With r2SCAN+rVV10, we obtain for the hafnium nickel telluride HfNi$_{2}$Te$_{3}$ (space group C2/m) a formation energy from the elements of -0.50 eV atom⁻¹.
Calculations on the cesium lead iodide CsPbI$_{3}$ (space group Cmcm) with rSCAN (remark: doubtful: it includes the strain energy of another functional's geometry) yield a formation energy from the elements of -1.31 eV atom⁻¹. In the lab, CsPbI3 (Pnma) shows a formation enthalpy of -538.9 kJ/mol (solution calorimetry in DMSO).
With DFT (r2SCAN), we obtain for the Fr-Bi compound Fr$_{3}$Bi (space group Fm$\bar{3}$m) a formation energy from the elements of -0.42 eV atom⁻¹.
With DFT (PBEsol), we obtain for CoNi2RuCu3 (space group Imm2) a formation energy from the elements of 0.18 eV atom⁻¹.
Calculations on a free-standing 2D crystal of thallium zirconium selenide Tl$_{4}$ZrSe$_{4}$ (space group C2/m) (1L) with r2SCAN+rVV10 yield a formation energy from the elements of -0.74 eV atom⁻¹.
Calculations on Zr2Ti2Cr3N7 (space group R3m) with DFT (r2SCAN) yield a formation energy from the elements of -1.40 eV atom⁻¹.
Calculations on Co8Fe4SiGe3 (space group Pm-3m) with MS-PBEl (remark: doubtful: it includes the strain energy of another functional's geometry) yield a formation energy from the elements of -0.27 eV atom⁻¹.
Calculations on RhSb$_{3}$Se$_{3}$S$_{5}$ (space group Cm) with rev-vdW-DF2 yield a formation energy from the elements of -0.30 eV atom⁻¹.
Calculations on Ca3Mg2In3 (space group Immm) with DFT (PBEsol) yield a formation energy from the elements of -0.34 eV atom⁻¹.
Calculations on Sr$_{2}$Ag$_{2}$ZrSe$_{2}$S$_{3}$ (space group C2/m) with DFT (PBEsol) yield a formation energy from the elements of -1.31 eV atom⁻¹.
With PET-OMat-S (machine-learned potential), we obtain for the Mn-Fe compound Mn$_{2}$Fe$_{5}$ (space group P$\bar{1}$) a formation energy from the elements of 0.05 eV atom⁻¹.
Calculations on the Y-Ir compound YIr$_{3}$ (space group C2/m) with r2SCAN+rVV10 yield a formation energy from the elements of -0.62 eV atom⁻¹.